Within DFT-LDA, Ni5Cu3In4 (P3m1) (-2% uniaxial strain along [0001]) is found to have a near-Fermi-level density of states (DOS, window half-width ≈ 0.4 eV) of 0.536 states/eV per atom. Within HSEsol, a 2D slab of Te2W is found to have a calculated lowest direct band-gap energy E_dir of 1.697 eV. Fe2CoNi (P4mm) (+1.5% uniaxial strain along [100]) was studied in DFT (PBEsol), where its unit cell dimension c equals 20.66 angstrom, its mass per unit volume equals 8.775 g/cc, its mean NN distance equals 2.469 angstrom, its shortest center-to-vertex distance in the Fe coordination polyhedron equals 2.451 angstrom, its maximum first-shell bond length around iron equals 2.520 angstrom and its avg. transverse strain ε_T equals -0.419 %. Ta2WCrP4 (P3m1) was studied in DFT (PBEsol), where its mass per unit volume equals 10.47 g/cc, its mean NN distance equals 2.425 angstrom, its cell length a equals 3.220 angstrom, its unit cell dimension c equals 12.75 angstrom and its mean Cr-site bond distance (CN = 6) equals 2.326 angstrom. Within rigid-ion Morse (force field), delafossite AlCuO2 (R-3m) (+1.6% biaxial strain in (0001), no Poisson relaxation) is found to have a strain energy E_s of 5.974 meV atom⁻¹ and a ⟨σ_∥⟩ (tension positive) of 5.864 GPa. Within r2SCAN meta-GGA, 51R-CSi (under uniaxial strain of -0.75% in the [0001] direction) is found to have an atomic volume of 10.3 A^3/atom. In experiments on unstrained CSi (51-layer polytype, R3m), the volume is 10.34 Å³/atom (diffraction). Within DFT (PBEsol), B2 MnZn (Pm-3m) (remark: doubtful: the average over energy may be far from the value at the Fermi level itself, and can even change the other way) is found to have a near-Fermi-level density of states (DOS, window half-width ≈ 0.4 eV) of 0.628 states/eV per atom. ordered CsPbCl1.5Br1.5 (P4mm) (pressure: 1 GPa) was studied in PBEsol+D3(BJ), where its calculated lowest direct band-gap energy E_dir equals 1.837 eV. Experimentally, CsPbCl1.5Br1.5 (alloy, Pnma) at ambient pressure has a band gap of 2.72 eV. AlCu (Pm-3m) was studied in DFT (PBEsol) (remark: without LO-TO splitting), where its highest-frequency Γ mode without LO–TO splitting equals 254 cm^-1. Within PBE+U, Fe3O4Tl (I4/m) is found to have a cell length a of 6.836 angstrom and a unit cell dimension c of 9.651 angstrom. MnVP2 (Pmn21) (-3% uniaxial strain along [100]) was studied in RPBE, where its near-Fermi-level density of states (DOS, window half-width ≈ 0.2 eV) equals 0.803 states/eV per atom. Al4CuIrRu2 (Pmmm) (+0.75% (100) biaxial strain) was studied in DFT (PBE), where its maximum first-shell bond length around copper equals 3.027 angstrom and its perpendicular strain ε_⊥ along the (100) normal equals -0.608 %.